Simulation summary

Experimentally, PdTe2 (P-3m1) has a plasma energy of 4.5 eV (in the basal plane, 10 K, infrared reflectivity). r2SCAN+rVV10 gives monoclinic PdTe₂ (palladium ditelluride) (C2/m) an unscreened plasma energy of the conduction electrons of 3.86 eV, a lowest of the three principal unscreened plasma energies of 3.18 eV, a localized surface plasmon resonance quality factor −ε1/ε2 at 633 nm of 0.46, a solar absorptivity of the opaque material of 35 %, a T_lum (film thickness 10 nm) of 24 % and a mean interband ε″ (800–2500 nm) of 45.
r²SCAN gives orthorhombic La₃Ag₄Si₄ (Immm) an unscreened plasma energy of the conduction electrons of 2.64 eV, a lowest of the three principal unscreened plasma energies of 1.94 eV, a lowest-energy plasmon of 13.41 eV, a solar absorptivity of the opaque material of 51 %, a T_lum (film thickness 10 nm) of 23 % and a width of the energy range where the principal components of Re ε differ in sign of 0.00 eV.
r²SCAN gives orthorhombic Hf₅Rh₆Au (Immm) an unscreened plasma energy of the conduction electrons of 3.77 eV, a lowest of the three principal unscreened plasma energies of 2.90 eV, a lowest-energy plasmon of 11.66 eV, a solar absorptivity of the opaque material of 48 %, a T_lum (film thickness 10 nm) of 32 % and a width of the energy range where the principal components of Re ε differ in sign of 0.00 eV.
r²SCAN predicts that tetragonal Mg₄TaPt₅ (P4/mmm) has an unscreened plasma energy of the conduction electrons of 5.71 eV, a lowest of the three principal unscreened plasma energies of 5.39 eV, a lowest-energy plasmon of 14.83 eV, a localized surface plasmon resonance quality factor −ε1/ε2 at 633 nm of 0.53, a solar absorptivity of the opaque material of 32 % and a T_lum (film thickness 10 nm) of 27 %.